Computed values

hexagonal TiBiS2 (P-6m2), +5.4% shear strain between [11-20] and [0001] / LDA / DOS near EF (about ±0.2 eV) 0.696 states/eV per atom / average Fermi velocity 4.266 10⁵ m/s / maximum local spin moment 0.000 μ_B / strain energy per atom 1.389 meV/atom / shear stress σs 0.427 GPa
tetragonal YTi2N3 (I4/mmm) / MS0 / DOS near EF (about ±0.2 eV) 0.386 states/eV per atom
Mg3Be3Se4Te2 (P3m1) / PBEsol (remark: doubtful) / static dielectric constant κ 8.8
rhombohedral BaNi3 (R-3m), +2% uniaxial strain along [0001], other dimensions held / r2SCAN / lowest ω_opt(Γ) (< 0 if imaginary) 44.20 cm-1
cubic CuAg (Fd-3m) / PBEsol / bulk modulus K 137 GPa
orthorhombic Nb6Cu3Ag (Amm2) / r2SCAN / formation energy 0.07 eV per atom
rhombohedral Cu5Sn (R32) / HSE06 / DOS near EF (about ±0.2 eV) 0.217 states/eV per atom
monoclinic La2Se3 (P2_1/m) / HISS / computed Eg 2.49 eV [measured: La2Se3 (I-43d): band gap = 2.3 eV]
SnPtS3Se (Cm), +1% uniaxial strain along [001] / rVV10 / strain energy per atom 0.748 meV/atom / uniaxial stress (+ tensile, − compressive) 1.089 GPa
β-HgS (F-43m), +1% uniaxial strain along [001] / PET-MAD-S 1.6+D3(BJ) (machine-learned potential) / cell volume per atom 25.7 Å3/atom [measured: unstrained HgS (F-43m): volume = 25.05 Å³/atom (diffraction)]
hexagonal WSi2 (P6222), +0.5% uniaxial strain along [1-100] / PBEsol / lowest ω_opt(Γ) (< 0 if imaginary) 154.9 cm-1
cubic Mg4SnGeO8 (F-43m) / r²SCAN+D3(BJ)-ATM (remark: without LO-TO splitting) / maximum zone-center phonon frequency (no LO-TO splitting) 783 cm-1
monoclinic BiSbSTe2 (Cm), +1% uniaxial strain along [010] / RS-DDH / computed minimum direct energy gap 0.572 eV
La2PtCu (Amm2), -3.6% biaxial strain in the (100) plane, other dimensions held / HSE06 / lowest ω_opt(Γ) (< 0 if imaginary) 75.61 cm-1
trigonal ScCuSSe (P3m1) / rSCAN (remark: doubtful: it includes the strain energy of another functional's geometry) / formation energy -1.39 eV per atom
monoclinic CuAl3 (C2/m) / PBEsol / ρ(300 K) 5.0 μΩ cm
monoclinic CoAgTe4 (P2/m) / HSE06 / formation energy -0.08 eV per atom
tetragonal MoFeIr2 (I-4m2) / PBEsol / bulk modulus K 343 GPa
L12-ordered Ni3Co / PBEsol / formation energy 0.01 eV per atom
monoclinic YAgSSe (P2_1) / r2SCAN / CBM effective mass 0.43 m₀
rhombohedral CdZn4SeTe4 (R3m), +1.2% biaxial strain in the (10-10) plane / HSE06 (remark: without LO-TO splitting) / maximum zone-center phonon frequency (no LO-TO splitting) 214 cm-1
GaAlPSb (Pmm2), +1% biaxial strain in the (010) plane / HSE06 / computed minimum direct energy gap 0.947 eV
cubic AuBC4N4 (P-43m) / ωB97X / computed Eg 10.19 eV
trigonal Ru3ZrSi2 (P-3m1) / r2SCAN / bulk modulus K 247 GPa